formula & symmetry & system & theory & remark & result & expt. \\
\hline
WNbSiC$_{3}$ & P3m1 & biaxially strained by +0.8% in the (10$\bar{1}$0) plane & r2SCAN & - & unit cell dimension c 8.538 Å; ρ$_{calc}$ 7.526 g/cm³; average nearest-neighbor distance ⟨d$_{NN}$⟩ 1.983 Å; shortest Nb–neighbor distance in the first coordination shell 2.058 Å; distance from Nb to its farthest first-shell neighbor 2.107 Å; (10$\bar{1}$0) out-of-plane strain -0.555 % & - \\
In$_{2}$Sc$_{3}$YN$_{6}$ & P3m1 & biaxially strained by +3% in the (10$\bar{1}$0) plane & HSE06 & - & unit cell dimension c 16.35 Å; ρ$_{calc}$ 5.828 g/cm³; average nearest-neighbor distance ⟨d$_{NN}$⟩ 2.274 Å; shortest Y–neighbor distance in the first coordination shell 2.359 Å; distance from Y to its farthest first-shell neighbor 2.413 Å; (10$\bar{1}$0) out-of-plane strain -1.545 % & - \\
Cd$_{3}$Mg$_{2}$SeTe$_{4}$ & R3m & biaxially strained by +0.8% in the (10$\bar{1}$0) plane & HSE06 & - & unit cell dimension c 56.03 Å; ρ$_{calc}$ 4.821 g/cm³; average nearest-neighbor distance ⟨d$_{NN}$⟩ 2.757 Å; shortest Cd–neighbor distance in the first coordination shell 2.738 Å; distance from Cd to its farthest first-shell neighbor 2.850 Å; (10$\bar{1}$0) out-of-plane strain -0.766 % & - \\
Co$_{7}$Ag & P4/mmm & - & r2SCAN & doubtful: two programs disagree under PBEsol & unit cell dimension c 14.29 Å & - \\
Ti$_{2}$PbBaO$_{6}$ & P4mm & - & r2SCAN & doubtful & unit cell dimension c 8.207 Å; average nearest-neighbor distance ⟨d$_{NN}$⟩ 2.056 Å & - \\
Ga$_{2}$CuLiSe$_{4}$ & I$\bar{4}$ & uniaxial [110] strain of +1.5% & r2SCAN & - & unit cell dimension c 10.95 Å; ρ$_{calc}$ 4.836 g/cm³; average nearest-neighbor distance ⟨d$_{NN}$⟩ 2.433 Å; shortest Ga–neighbor distance in the first coordination shell 2.418 Å; distance from Ga to its farthest first-shell neighbor 2.436 Å; average transverse strain -0.424 % & - \\
GaBP$_{2}$ & R3m & uniaxial [1$\bar{1}$00] strain of +1.5% & r2SCAN+D3(BJ) & - & unit cell dimension c 17.51 Å; ρ$_{calc}$ 3.752 g/cm³; average nearest-neighbor distance ⟨d$_{NN}$⟩ 2.069 Å; shortest P–neighbor distance in the first coordination shell 1.955 Å; distance from P to its farthest first-shell neighbor 2.327 Å; average transverse strain -0.249 % & - \\
rhombohedral Sb & R-3m & +1.5% biaxial strain in the (10-10) plane & r2SCAN & - & unit cell dimension c 11.79 Å; ρ$_{calc}$ 6.277 g/cm³; average nearest-neighbor distance ⟨d$_{NN}$⟩ 2.910 Å; shortest Sb–neighbor distance in the first coordination shell 2.910 Å; distance from Sb to its farthest first-shell neighbor 3.503 Å; (10$\bar{1}$0) out-of-plane strain -1.027 % & unstrained Sb (A7, R-3m): a = 4.307, c = 11.273 Å (299 K); unstrained Sb (R-3m): density 6.62 g/cm³ (as-cast) \\
Ga5PAsSb3 & R3m & +0.5% uniaxial strain along [11-20] & r2SCAN & - & unit cell dimension c 51.17 Å; ρ$_{calc}$ 5.250 g/cm³; average nearest-neighbor distance ⟨d$_{NN}$⟩ 2.506 Å; shortest Ga–neighbor distance in the first coordination shell 2.360 Å; distance from Ga to its farthest first-shell neighbor 2.661 Å; average transverse strain -0.140 % & - \\
Zn$_{2}$Pd$_{2}$La$_{4}$BC & I4/mmm & uniaxial [100] strain of +1.2% & r2SCAN & - & unit cell dimension c 8.055 Å; ρ$_{calc}$ 6.536 g/cm³; average nearest-neighbor distance ⟨d$_{NN}$⟩ 2.492 Å; shortest B–neighbor distance in the first coordination shell 1.940 Å; distance from B to its farthest first-shell neighbor 1.940 Å; average transverse strain -0.432 % & - \\
NiAl3 & Pmmm & - & r2SCAN & doubtful: two programs disagree under PBEsol & unit cell dimension c 5.479 Å & - \\
AlP (aluminium phosphide) & P4$_{2}$/mnm & biaxially strained by +1.5% in the (100) plane & r2SCAN & - & unit cell dimension c 3.951 Å; ρ$_{calc}$ 2.217 g/cm³; average nearest-neighbor distance ⟨d$_{NN}$⟩ 2.371 Å; shortest Al–neighbor distance in the first coordination shell 2.371 Å; distance from Al to its farthest first-shell neighbor 2.400 Å; (100) out-of-plane strain -1.639 % & unstrained AlP (cubic, F-43m): density 2.4 g/cm³ (300 K) \\
GaIn$_{4}$P$_{5}$ & I$\bar{4}$ & uniaxial [100] strain of -3% & HSE06 & - & unit cell dimension c 5.883 Å; ρ$_{calc}$ 4.679 g/cm³; average nearest-neighbor distance ⟨d$_{NN}$⟩ 2.455 Å; shortest Ga–neighbor distance in the first coordination shell 2.372 Å; distance from Ga to its farthest first-shell neighbor 2.380 Å; average transverse strain 0.989 % & - \\
Pb4S2SeTe & P4mm & +3% uniaxial strain along [100] & HSE06 & - & unit cell dimension c 12.50 Å; ρ$_{calc}$ 7.571 g/cm³; average nearest-neighbor distance ⟨d$_{NN}$⟩ 2.904 Å; shortest S–neighbor distance in the first coordination shell 2.791 Å; distance from S to its farthest first-shell neighbor 3.145 Å; average transverse strain -1.017 % & - \\
TaLaBa$_{2}$O$_{6}$ & R$\bar{3}$ & biaxially strained by +2.4% in the (10$\bar{1}$0) plane & HSE06 & - & unit cell dimension c 15.15 Å; ρ$_{calc}$ 6.992 g/cm³; average nearest-neighbor distance ⟨d$_{NN}$⟩ 2.191 Å; shortest Ba–neighbor distance in the first coordination shell 2.746 Å; distance from Ba to its farthest first-shell neighbor 2.783 Å; (10$\bar{1}$0) out-of-plane strain -2.873 % & - \\
Zn$_{2}$MnBa$_{2}$Sb$_{2}$O$_{2}$ & I4/mmm & - & r2SCAN & doubtful: two programs disagree under PBEsol & unit cell dimension c 20.50 Å & - \\
CuAuCa$_{2}$P$_{2}$ & P$\bar{6}$m2 & biaxially strained by +0.5% in the (10$\bar{1}$0) plane & r2SCAN & - & unit cell dimension c 7.959 Å; ρ$_{calc}$ 5.620 g/cm³; average nearest-neighbor distance ⟨d$_{NN}$⟩ 2.624 Å; shortest P–neighbor distance in the first coordination shell 2.390 Å; distance from P to its farthest first-shell neighbor 2.403 Å; (10$\bar{1}$0) out-of-plane strain -0.301 % & - \\
BiCuOTe & P4/nmm & uniaxial [100] strain of -0.75% & r2SCAN & - & unit cell dimension c 9.674 Å; ρ$_{calc}$ 8.864 g/cm³; average nearest-neighbor distance ⟨d$_{NN}$⟩ 2.493 Å; shortest O–neighbor distance in the first coordination shell 2.343 Å; distance from O to its farthest first-shell neighbor 2.354 Å; average transverse strain 0.233 % & unstrained BiCuOTe (tetragonal layered, P4/nmm): a = 4.038, c = 9.518 Å (XRD refinement) \\
SrBa$_{3}$SbBr$_{5}$ & Imm2 & - & r2SCAN & doubtful: two programs disagree under PBEsol & unit cell dimension c 8.900 Å & - \\
ZnN$_{6}$ & C2 & uniaxial [100] strain of +1% & r2SCAN & doubtful: two programs disagree under PBEsol & unit cell dimension c 7.141 Å; shortest N–neighbor distance in the first coordination shell 1.133 Å & - \\
TiNBr (titanium nitride bromide) & R$\bar{3}$m & uniaxial [11$\bar{2}$0] strain of -3% & r2SCAN+D3(BJ) & - & unit cell dimension c 28.55 Å; ρ$_{calc}$ 4.949 g/cm³; average nearest-neighbor distance ⟨d$_{NN}$⟩ 2.231 Å; shortest Ti–neighbor distance in the first coordination shell 1.988 Å; distance from Ti to its farthest first-shell neighbor 2.024 Å; average transverse strain 0.909 % & - \\
Mg2Zn3SSe4 & R3m & +1.6% biaxial strain in the (10-10) plane & HSE06 & - & unit cell dimension c 50.81 Å; ρ$_{calc}$ 4.075 g/cm³; average nearest-neighbor distance ⟨d$_{NN}$⟩ 2.473 Å; shortest Zn–neighbor distance in the first coordination shell 2.368 Å; distance from Zn to its farthest first-shell neighbor 2.500 Å; (10$\bar{1}$0) out-of-plane strain -1.344 % & - \\
MnNa$_{3}$H$_{6}$ & R$\bar{3}$ & biaxially strained by -2.4% in the (11$\bar{2}$0) plane & HSE06 & - & unit cell dimension c 12.56 Å; ρ$_{calc}$ 2.077 g/cm³; average nearest-neighbor distance ⟨d$_{NN}$⟩ 1.829 Å; shortest Na–neighbor distance in the first coordination shell 2.144 Å; distance from Na to its farthest first-shell neighbor 3.110 Å; (11$\bar{2}$0) out-of-plane strain 1.452 % & - \\
SnAuNi & I4/mmm & uniaxial [100] strain of +1.5% & r2SCAN & - & unit cell dimension c 12.50 Å; ρ$_{calc}$ 11.94 g/cm³; average nearest-neighbor distance ⟨d$_{NN}$⟩ 2.667 Å; shortest Ni–neighbor distance in the first coordination shell 2.644 Å; distance from Ni to its farthest first-shell neighbor 2.886 Å; average transverse strain -0.484 % & - \\
MoSi2-type PdTi$_{2}$ & - & biaxially strained by -1.5% in the (100) plane & r2SCAN & - & unit cell dimension c 9.772 Å; ρ$_{calc}$ 7.139 g/cm³; average nearest-neighbor distance ⟨d$_{NN}$⟩ 2.718 Å; shortest Pd–neighbor distance in the first coordination shell 2.718 Å; distance from Pd to its farthest first-shell neighbor 2.718 Å; (100) out-of-plane strain 1.435 % & unstrained PdTi2 (I4/mmm): a = 3.09, c = 10.054 Å (X-ray powder diffraction) \\
Al$_{5}$As$_{4}$Sb & R3m & - & r2SCAN & doubtful: two programs disagree under PBEsol & unit cell dimension c 50.11 Å & - \\
NaBi2TaO6 & R3 & -1.5% biaxial strain in the (10-10) plane & r2SCAN & - & unit cell dimension c 14.42 Å; ρ$_{calc}$ 8.440 g/cm³; average nearest-neighbor distance ⟨d$_{NN}$⟩ 2.077 Å; shortest O–neighbor distance in the first coordination shell 1.915 Å; distance from O to its farthest first-shell neighbor 2.436 Å; (10$\bar{1}$0) out-of-plane strain 1.621 % & - \\
ZnAgLiGeTe$_{4}$ & I$\bar{4}$ & - & r2SCAN & doubtful: two programs disagree under PBEsol & unit cell dimension c 12.96 Å & - \\
ZnBeO$_{2}$ & I$\bar{4}$2d & biaxially strained by +1% in the (100) plane & r2SCAN & - & unit cell dimension c 8.011 Å; ρ$_{calc}$ 4.856 g/cm³; average nearest-neighbor distance ⟨d$_{NN}$⟩ 1.744 Å; shortest Be–neighbor distance in the first coordination shell 1.665 Å; distance from Be to its farthest first-shell neighbor 1.670 Å; (100) out-of-plane strain -1.061 % & - \\
ZnPt$_{2}$TiLa & I$\bar{4}$m2 & biaxially strained by +2.25% in the (100) plane & r2SCAN & - & unit cell dimension c 12.25 Å; ρ$_{calc}$ 10.68 g/cm³; average nearest-neighbor distance ⟨d$_{NN}$⟩ 2.707 Å; shortest La–neighbor distance in the first coordination shell 3.171 Å; distance from La to its farthest first-shell neighbor 3.202 Å; (100) out-of-plane strain -3.645 % & - \\
Fe$_{2}$BaPAs & I4mm & uniaxial [100] strain of -1.5% & r2SCAN & - & unit cell dimension c 12.66 Å; ρ$_{calc}$ 6.377 g/cm³; average nearest-neighbor distance ⟨d$_{NN}$⟩ 2.434 Å; shortest As–neighbor distance in the first coordination shell 2.292 Å; distance from As to its farthest first-shell neighbor 2.305 Å; average transverse strain 0.473 % & - \\
wurtzite aluminum nitride & P6$_{3}$mc & biaxially strained by -1.2% in the (10$\bar{1}$0) plane & r2SCAN & - & unit cell dimension c 4.916 Å; ρ$_{calc}$ 3.333 g/cm³; average nearest-neighbor distance ⟨d$_{NN}$⟩ 1.876 Å; shortest N–neighbor distance in the first coordination shell 1.876 Å; distance from N to its farthest first-shell neighbor 1.886 Å; (10$\bar{1}$0) out-of-plane strain 0.736 % & unstrained AlN (2H, P63mc): density 3.26 g/cm³; unstrained AlN (hcp, P63mc): a = 3.11, c = 4.975 Å \\